crystal	symmetry	case	method	result	expt.
rhombohedral GeTe	-	ε_[0001] = +2.4%, uniaxial	SCAN	volume per atom 26.9 Å^3/atom	unstrained GeTe (Fm-3m): volume 27.16 Å³/atom (diffraction)
trigonal S$_{6}$SnSr$_{2}$V	P$\bar{3}$m1	at 4.5 gigapascals	DFT (PBE)	D(E) averaged from about 0.2 eV below to about 0.2 eV above E$_{F}$ 0.301 states/eV per atom; spin polarisation in the vicinity of the Fermi level 90.35 %; largest local magnetic moment (spin contribution) 1.068 μ_B	-
CdTeMoO6	P-421m	-4.5% biaxial strain in the (001) plane, other dimensions held	GLLB-SC	electron band mass 1.40 mₑ	-
monoclinic PtS$_{2}$Te$_{2}$Zr	Cm	-	DFT (PBEsol)	calculated energy gap 0.00 eV	-